We ran DFT-r2SCAN on V₆InGa in P4/mmm and found that its shear elastic modulus is 63 GPa and its modulus of elasticity is 164 GPa.
When Ca₃CdSe₄ in Pm3̄m is calculated with DFT-HSE06, the theoretical smallest direct gap is 0.62 eV and the theoretical Eg^SOC is 0.41 eV.
We ran G0W0 from HSE06 on Ge2V3S6 in R-3 (start: HSE06) and found that its Eg (G0W0/HSE06) is 2.27 eV, its smallest same-spin direct gap from G0W0 on top of HSE06 is 2.34 eV, its exchange splitting of the conduction band minimum from G0W0 on top of HSE06 is 0.00 eV and its valence band edge spin splitting (HSE06+G0W0) is 0.00 eV.
When SrTeF₆ in P1̄ is calculated with DFT-r2SCAN, the theoretical smallest direct gap is 6.17 eV.
When KNb₂Fe₄P₄ in I4/mmm is calculated with DFT-r2SCAN, the total magnetic moment per atom is 0.00 μB/atom.
We ran DFT-r2SCAN on NaTh₂AgSb₂O₂ in P4̄m2 and found that its crystallographic density Dx is 8.48 g/cm³, its signed distance to the hull of all other phases (positive above) is 57 meV per atom and its cohesive energy Ec is 5.28 eV per atom.
We ran a learned potential, on a structure that the potential relaxed and DFT didn't on Sc₂ONCl in P3m1 and found that its V_MLIP (MLIP-relaxed geometry, not DFT-relaxed) is 14.49 Å3/atom, its energy of formation ΔEf from a machine-learned interatomic potential at the geometry optimized with that potential rather than DFT is -2.703 eV per atom and its MLP-predicted formation energy with respect to competing phases for a structure relaxed by the MLP only, without DFT is 154 meV per atom.
When MgBe₈C₃N₂ in P3̄m1 is calculated with diffusion Monte Carlo on cohesion (with LDA's fixed nodes, against r2SCAN+rVV10), the change in cohesive energy on going from DFT to diffusion QMC is -0.36 eV per atom.
When Co₈B in Fm3̄m is calculated with DFT-r2SCAN, the ΔEf is 0.11 eV per atom.
We ran r2SCAN+U on Cu4OsNb3O12 in R-3 and found that its crystallographic density Dx is 6.97 g/cm³ and its signed distance to the hull of all other phases (positive above) is 63 meV per atom.
We ran r2SCAN+U on LiNiMnO₄ in Imma and found that its crystallographic density Dx is 4.57 g/cm³ and its signed distance to the hull of all other phases (positive above) is 10 meV per atom.
When In₃SbS₄ in P4̄m2 is calculated with r2SCAN+rVV10, the ΔEf is -0.61 eV per atom.
We ran AFQMC on cohesion (against r2SCAN) on KBe₄P₃ in P4/mmm and found that its AFQMC correction to the cohesive energy is -0.09 eV per atom.
We ran DFT-r2SCAN on MgZnHfGeO₆ in P2₁/c (non-spin-polarized) and found that its crystallographic density Dx is 5.94 g/cm³ and its cohesive energy Ec is 5.60 eV per atom.
We ran r2SCAN+U+rVV10 on CoSnF7 in P21/c and found that its largest site-resolved magnetic moment is 2.97 μ_B, its μ0M is 0.00 T and its energy gain of the FM state over the most stable alternative spin configuration is -3 meV per magnetic atom.
We ran DFT-r2SCAN on CaMnTiN3 in Cc and found that its mean atomic volume is 13.4 Å3/atom.
We ran r2SCAN+rVV10 on Sr₅P₂O₂ in P4₂/mbc and found that its crystallographic density Dx is 4.08 g/cm³, its signed distance to the hull of all other phases (positive above) is 29 meV per atom and its cohesive energy Ec is 4.56 eV per atom.
We ran DFT-r2SCAN on half-Heusler MnIrSb (remark: the magnetic order is undecided) and found that its largest site-resolved magnetic moment is 3.81 μ_B, its μ0M is 0.70 T, its magnitude of the spin polarisation of the Fermi-level density of states is 17 % and its energy gain of the FM state over the most stable alternative spin configuration is 0.3 meV per magnetic atom. Measurements on it find a saturation moment per atom of 1.27 μB (C1_b half-Heusler).
We ran DFT-r2SCAN on NiGa in P6/mmm and found that its mean atomic volume is 13.9 Å3/atom. In the lab, NiGa (Pm-3m) shows a volume of 12.02 Å³/atom (diffraction).
When AlTiS3 in C2/m is calculated with r2SCAN+rVV10, the ΔEf is -1.41 eV per atom.
We ran DFT-r2SCAN on YHf₃N₃ in R3m and found that its mean atomic volume is 14.0 Å3/atom.
We ran DFT-r2SCAN on Mn₄Pd₂Cu₂N in I4/mmm and found that its crystallographic density Dx is 8.23 g/cm³, its signed distance to the hull of all other phases (positive above) is 43 meV per atom, its cohesive energy Ec is 4.12 eV per atom and its total density of states (TDOS) at EF is 0.31 per eV per atom.
We ran LAK on BaSi2 in P42/nmc and found that its total magnetic moment per atom is 0.00 μB/atom.
When FePd₂Al₃ in P3̄m1 is calculated with DFT-r2SCAN, the mean atomic volume is 13.6 Å3/atom.